First-principles data

When SrTiO3 (Pm-3m) is measured, the electron mass is 1.5 mₑ (a cyclotron mass, at a low temperature, by quantum oscillations, on electron-doped single crystals). Calculations on cubic SrTiO$_3$ in No. 221 with DFT (PBE) yield an electron effective mass of 0.54 m_e.

With DFT (PBE), we obtain for Pb2HfZrO6 in P4mm (1 + 1 superlattice) an electron effective mass of 0.31 m_e.